Calculated properties

Crystal; Symmetry; Method; Volume [Å³ per atom]; lab value
Bi1 H1 In1 Rb1; P3m1, No. 156; DFT (r2SCAN); 31; -
Fe2 Mn1 Ni1; P4mm, No. 99; PET-OMat-S (machine-learned potential); 11; -
ZrNi2; Fd-3m; DFT (r2SCAN); 14; volume 13.84 Å³/atom (diffraction)
Hf2 S1 Se5 Sn1; Cm, No. 8; rVV10; 26; -